Calculated properties

WNbTa2C2 in P3m1, No. 156, neutral tantalum-site vacancy (site 1 of 2), 24-atom supercell, elemental reference states by HSE06 (remark: doubtful: it includes the strain energy of another functional's geometry) => ΔEf 5.68 eV
SnSSe in P63mc, No. 186, atomically thin sheet, 2 layers thick by r²SCAN+D3(BJ) => computed band gap Eg 1.05 eV; vs expt.: SnSSe (alloy, P-3m1): band gap = 1.59 eV (nanostructure, diffuse reflectance)